When CsLi2BiBr6 in R-3 (-0.5% biaxial strain in the (10-10) plane) is calculated with HSE, the computed band gap E_g is 4.24 eV.
When antiperovskite La3InO (+2.25% [110] uniaxial strain, lateral dimensions fixed) is calculated with MN15-L, the computed band gap E_g is 0.00 eV. As measured, unstrained La3InO (perovskite, Pm-3m) has a band gap of 0 eV (a metal, no gap).
When CaNi2As2 in I4/mmm is calculated with GGA-PBEsol, the computed band gap E_g is 0.00 eV. Experimentally, it has a band gap of 0 eV (a metal, no gap).
When indium gallium aluminum arsenide (InGaAlAs3) in Cc, #9 (in the InGaAlP3 lattice) is calculated with PBE0, the computed band gap E_g is 2.56 eV.
We ran r²SCAN on HfPbO4 in P-421m and found that its computed band gap E_g is 1.46 eV.
We ran HSE12s on Au2Al3 intermetallic in P-3m1, #164 and found that its computed band gap E_g is 0.00 eV.
When hafnium zirconium carbide (Hf3ZrC4) in P-6m2, #187 is calculated with WC, the computed band gap E_g is 0.00 eV.
When GeSe in Cmcm, #63 is calculated with r2SCAN+rVV10, the computed band gap E_g is 0.00 eV. In the lab, GeSe (Pnma) shows a band gap of 1.0 eV (single crystal, optical absorption).
We ran PBEsol0 on ScSeF in C2/m, #12 ((001)-plane biaxial strain: +2.25%, cell clamped out of plane) and found that its computed band gap E_g is 3.38 eV.
We ran HSE on NiAl4Sn intermetallic in P4/mmm, #123 and found that its computed band gap E_g is 0.00 eV.
When ScMnNiPt intermetallic in F-43m, #216 (in the ScMnRhPt lattice) is calculated with HSE, the computed band gap E_g is 0.00 eV.
We ran r2SCAN+D3(BJ) on Bi3SbS4Br4 in P1 (+2.4% biaxial strain in the (100) plane, other dimensions held) and found that its computed band gap E_g is 1.74 eV.